Computed values

crystal, symmetry, functional, remark, result, measured
SnGe7, P-4m2, PBEsol, -, wavenumber of the lowest-lying optical phonon at the Brillouin zone centre (negative if imaginary) 50.86 cm-1, -
CrRbS2, R3m, SCAN, -, max. atomic spin moment ms 3.027 μ_B, -
Al5ScY4, P4/mmm, PBEsol, -, heat of formation -0.4 eV/atom, -
Sn11C, P3m1, PBEsol, -, calculated energy band gap 0.0 eV, -
HgCd2MgSe4, Amm2, HSE06, -, calculated Eg (direct) 1.302 eV, -
CaPtO3, Cmcm, r²SCAN, -, length of lattice vector a 3.151 Å; unit cell dimension b 9.911 Å; c-axis lattice parameter 7.373 Å; calculated density 8.168 g cm⁻³; mean nearest-neighbor separation 2.087 Å; mean separation ⟨d⟩ between platinum and its 6 closest neighbors 2.042 Å, "a = 3.126, b = 9.92, c = 7.351 Å (on the paper's own axes)"
Ag2MgSiS4, I-4, LAK, doubtful: it includes the strain energy of another functional's geometry, heat of formation -0.9 eV/atom, -
PtNb2Ti, P42/mmc, PET-OMat-S (machine-learned potential), -, heat of formation -0.5 eV/atom, -